Relaxed structures from a DFT study of K on Be's site in BeO (P63mc)

They can include metastable forms and reference structures, such as a clean host or a free molecule. Learned potentials proposed many of the starting structures, and made any amorphous part.

A periodic cell (Be51KO52, charge +1, net moment 2 μB), relaxed in DD-RSH-CAM with forces of up to 0.13 eV/Å left:
104
Lattice="6.7271 6.991 0 -2.6908 9.3213 0 4.0363 2.3303 8.741" pbc="T T T"
Be 1.482 4.003 0.021
Be 5.264 11.024 0.016
K 0.007 1.703 0.078
O 1.332 3.869 1.645
O -0.001 6.205 1.646
O 2.693 6.211 1.648
O 1.338 8.543 1.642
O 4.047 8.532 1.643
O -1.341 8.553 1.644
O -0.009 10.854 1.649
O 2.712 10.871 1.647
O 5.401 10.869 1.639
O 4.033 13.212 1.646
O 4.026 3.86 1.652
O 5.368 6.22 1.654
Be 2.701 3.083 2.197
Be 4.027 5.409 2.18
Be 1.35 5.46 2.185
Be 0.007 7.757 2.179
Be 2.672 7.771 2.173
O 6.724 8.53 2.171
Be 1.367 10.089 2.174
Be 4.034 10.086 2.188
Be 2.692 12.425 2.187
Be 5.375 12.456 2.19
Be 4.036 14.764 2.171
Be 5.246 7.685 2.296
Be -1.214 10.009 2.3
Be 6.725 10.242 2.326
O 2.689 3.101 3.844
O 1.345 5.439 3.812
O 4.035 5.425 3.841
O -0.001 7.761 3.826
O 2.687 7.774 3.815
O 1.349 10.092 3.81
O 4.047 10.093 3.824
O 2.689 12.427 3.835
O 5.383 12.428 3.821
O 4.042 14.762 3.814
O 8.095 7.746 3.891
O 5.356 7.755 3.89
O 6.724 10.132 3.9
Be 2.676 6.229 4.331
Be 1.358 3.905 4.391
Be 4.038 3.867 4.382
Be 5.4 6.196 4.359
Be 1.338 8.547 4.356
Be 6.734 8.545 4.433
Be 4.013 8.554 4.387
Be 0.024 10.864 4.385
Be 2.69 10.862 4.351
Be 5.357 10.894 4.401
Be 4.042 13.209 4.351
Be 6.728 13.206 4.363
Be 5.386 15.506 4.391
O 2.673 6.242 5.963
O 5.408 6.227 5.979
O 1.333 8.546 6.003
O 4.033 8.539 6.018
O 9.416 8.514 5.989
O 6.734 8.551 6.035
O 2.691 10.84 5.971
O 5.366 10.881 6.024
O 8.051 10.899 5.995
O 4.069 13.214 5.973
O 6.74 13.207 6.007
O 5.379 15.515 6.022
O 4.036 3.905 6.088
Be 4.035 5.503 6.352
Be 2.668 7.8 6.523
Be 5.392 7.787 6.535
Be 9.335 10.044 6.54
Be 1.342 10.102 6.534
Be 2.78 12.372 6.525
Be 5.401 12.432 6.548
Be 8.076 12.434 6.529
Be 4.042 14.738 6.533
Be 6.727 14.753 6.549
Be 8.076 7.74 6.56
Be 4.032 10.091 6.555
Be 6.712 10.113 6.559
O 4.042 5.976 8.034
O 9.069 9.885 8.067
O 3.038 12.221 8.055
O 6.701 5.4 8.202
O 8.022 7.676 8.208
O 2.651 7.835 8.195
O 5.406 7.803 8.198
O 4.058 10.03 8.2
O 6.649 10.097 8.203
O 5.483 12.428 8.201
O 8.126 12.424 8.199
O 6.734 14.752 8.205
O 8.056 17.111 8.192
Be 9.337 8.494 8.696
Be 4.042 8.556 8.739
Be 6.74 8.562 8.729
Be 2.751 10.832 8.689
Be 7.992 10.815 8.696
Be 5.361 10.867 8.725
Be 4.124 13.13 8.695
Be 6.762 13.202 8.735
Be 5.379 15.49 8.736
Be 8.04 15.585 8.732

A periodic cell (Be51KO52, charge +2, net moment 3 μB), relaxed in DD-RSH-CAM with forces of up to 0.20 eV/Å left:
104
Lattice="6.7271 6.991 0 -2.6908 9.3213 0 4.0363 2.3303 8.741" pbc="T T T"
K 0.138 1.638 0.032
Be 1.466 4.016 0.03
Be -1.315 8.37 0.026
Be 1.348 8.532 0.003
Be 0.188 10.889 0.03
Be 5.258 11.013 0.024
Be 1.347 13.179 0.002
O 1.329 3.874 1.644
O -0.006 6.214 1.64
O 2.688 6.212 1.647
O 1.336 8.543 1.647
O 4.038 8.536 1.645
O -1.358 8.557 1.641
O -0.018 10.86 1.647
O 2.701 10.869 1.647
O 5.392 10.873 1.64
O 4.021 13.215 1.643
O 4.02 3.865 1.653
O 5.362 6.219 1.654
Be 2.693 3.103 2.208
Be 4.019 5.418 2.184
Be 1.347 5.467 2.189
Be 0.012 7.753 2.191
Be 2.676 7.769 2.178
O 6.707 8.536 2.157
Be 1.372 10.081 2.189
Be 4.032 10.084 2.19
Be 2.685 12.422 2.184
Be 5.368 12.457 2.187
Be 4.013 14.759 2.187
Be 5.235 7.689 2.29
Be -1.225 10.013 2.322
Be 6.716 10.249 2.321
O 2.687 3.102 3.845
O 1.344 5.443 3.813
O 4.033 5.426 3.844
O -0.004 7.761 3.825
O 2.682 7.776 3.817
O 1.345 10.091 3.814
O 4.043 10.09 3.825
O 2.685 12.427 3.84
O 5.38 12.43 3.817
O 4.039 14.765 3.817
O 8.095 7.747 3.897
O 5.356 7.756 3.884
O 6.724 10.129 3.896
Be 2.674 6.232 4.33
Be 2.691 10.851 4.329
Be 4.05 13.215 4.328
Be 1.353 3.909 4.391
Be 4.029 3.875 4.352
Be 5.395 6.201 4.359
Be 1.335 8.542 4.36
Be 4.011 8.549 4.383
Be 6.728 8.547 4.431
Be 0.022 10.868 4.393
Be 5.359 10.892 4.391
Be 6.729 13.203 4.36
Be 5.387 15.506 4.396
O 2.674 6.236 5.965
O 5.404 6.223 5.985
O 1.333 8.549 6.008
O 4.03 8.537 6.02
O 9.418 8.517 6.002
O 6.733 8.552 6.035
O 2.69 10.844 5.965
O 5.365 10.882 6.022
O 8.055 10.897 6
O 4.065 13.209 5.968
O 6.738 13.209 6.006
O 5.377 15.515 6.027
O 4.056 3.893 6.098
Be 4.032 5.507 6.349
Be 2.753 12.386 6.34
Be 2.665 7.792 6.524
Be 5.392 7.787 6.53
Be 1.334 10.094 6.534
Be 4.04 10.078 6.525
Be 5.416 12.431 6.522
Be 8.075 12.434 6.531
Be 4.042 14.747 6.521
Be 6.727 14.754 6.548
Be 8.07 7.744 6.56
Be 9.323 10.043 6.555
Be 6.715 10.112 6.557
O 4.027 5.947 8.042
O 3.129 12.157 8.037
O 9.109 9.92 8.095
O 6.686 5.394 8.206
O 8.021 7.686 8.211
O 2.655 7.832 8.198
O 5.402 7.807 8.197
O 4.052 10.06 8.192
O 6.659 10.104 8.203
O 5.455 12.427 8.195
O 8.111 12.433 8.201
O 6.724 14.754 8.209
O 8.06 17.119 8.207
Be 4.044 8.545 8.739
Be 9.323 8.51 8.71
Be 6.739 8.571 8.732
Be 8.005 10.83 8.707
Be 6.768 13.204 8.737
Be 8.031 15.568 8.735

A periodic cell (Be51KO52, charge +1), relaxed in HSE06 with forces of up to 0.12 eV/Å left:
104
Lattice="6.7271 6.991 0 -2.6908 9.3213 0 4.0363 2.3303 8.741" pbc="T T T"
Be 1.474 3.977 0.044
Be 5.324 6.057 0.039
Be 0.006 6.229 0.006
Be 2.691 6.218 0.006
Be 3.87 8.577 0.034
Be 2.723 10.889 0.008
Be 5.297 11.025 0.036
Be 1.344 13.146 0.005
Be 4.018 13.247 0.008
O 0.007 6.209 1.644
O 2.699 6.212 1.644
O 5.381 6.219 1.648
O 1.353 8.543 1.639
O 4.05 8.545 1.638
O -1.334 8.55 1.647
O 2.718 10.877 1.649
O 5.402 10.876 1.641
O 4.039 13.215 1.649
O 1.353 3.873 1.652
O 4.04 3.873 1.651
O 0.009 10.865 1.655
O 6.742 8.54 2.107
Be 2.701 3.084 2.193
Be 1.345 5.443 2.185
Be 4.035 5.425 2.194
Be 0.005 7.769 2.184
Be 2.687 7.769 2.187
Be 1.359 10.095 2.178
Be 4.053 10.101 2.197
Be 2.701 12.428 2.192
Be 5.391 12.442 2.194
Be 4.058 14.771 2.185
Be 5.381 7.761 2.298
Be -1.32 10.081 2.279
Be 6.738 10.107 2.303
O 1.352 5.449 3.814
O 4.036 5.423 3.844
O 0.01 7.758 3.83
O 2.688 7.776 3.82
O 1.365 10.091 3.815
O 4.052 10.096 3.829
O 2.692 12.43 3.841
O 5.384 12.438 3.826
O 4.046 14.765 3.821
O 2.694 3.102 3.851
O 5.331 7.741 3.905
O 8.128 7.727 3.909
O 6.726 10.161 3.91
Be 2.68 6.232 4.332
Be 6.737 8.543 4.31
Be 1.342 3.914 4.359
Be 4.043 3.873 4.362
Be 5.398 6.206 4.359
Be 1.343 8.546 4.355
Be 4.022 8.548 4.386
Be 0.026 10.845 4.357
Be 2.7 10.862 4.352
Be 5.372 10.898 4.391
Be 4.049 13.215 4.353
Be 6.732 13.208 4.361
Be 5.399 15.514 4.384
O 2.675 6.246 5.972
O 5.413 6.217 5.986
O 4.032 8.543 6.024
O 9.422 8.52 5.988
O 1.337 8.554 6.01
O 6.736 8.551 6.007
O 2.692 10.846 5.983
O 5.364 10.887 6.03
O 8.054 10.902 5.989
O 4.068 13.215 5.982
O 6.743 13.21 6.014
O 5.384 15.512 6.029
O 4.018 3.894 6.094
Be 2.621 3.067 6.378
Be 4.04 5.521 6.378
Be 8.059 7.739 6.513
Be 2.674 7.804 6.528
Be 5.399 7.785 6.509
Be 1.351 10.102 6.535
Be 6.7 10.1 6.51
Be 2.794 12.372 6.538
Be 8.078 12.444 6.523
Be 4.046 14.74 6.541
Be 6.733 14.758 6.549
Be 4.035 10.091 6.556
Be 5.402 12.436 6.554
O 4.064 5.975 8.05
O 8.947 9.821 8.051
O 3.027 12.243 8.08
O 6.713 5.409 8.207
O 8.029 7.7 8.195
O 2.657 7.841 8.196
O 5.399 7.797 8.189
O 4.066 10.042 8.204
O 6.675 10.086 8.187
O 5.486 12.429 8.208
O 8.136 12.417 8.201
O 6.743 14.76 8.209
O 8.055 17.126 8.202
K 3.885 3.961 8.696
Be 2.76 10.85 8.73
Be 5.351 10.882 8.737
Be 4.114 13.147 8.734
